Calculated properties

DFT-PBE gives Cu3Au-type ZrIr₃ a density of electronic states g(E) within roughly 0.2 eV on either side of the Fermi level of 0.710 states/eV per atom, an average Fermi velocity of 4.979 10⁵ m/s, a modulus of rigidity (Hill average) of 152.2 GPa, a VRH Young's modulus of 384.8 GPa, a C11 of 406.8 GPa and a C12 of 203.6 GPa.
Experimentally, HfN (Fm-3m) has a volume of 11.53 Å³/atom (diffraction). DFT-r2SCAN predicts that rock-salt HfN has an average volume per atom of 11.5 Å³ per atom.
DFT (LDA) predicts that BaSrNb2O6 [Fm-3m] (+1.5% biaxial strain in the (001) plane) has a density of electronic states g(E) within roughly 0.2 eV on either side of the Fermi level of 0.246 states/eV per atom, an E_strain of 7.657 meV per atom and a ⟨σ∥⟩ (tension positive) of 6.078 GPa.
DFT-PBEsol gives orthorhombic Li₃SbO₄ [Pmn2₁, orthorhombic] (at 3 GPa) a calculated lowest direct bandgap of 2.695 eV.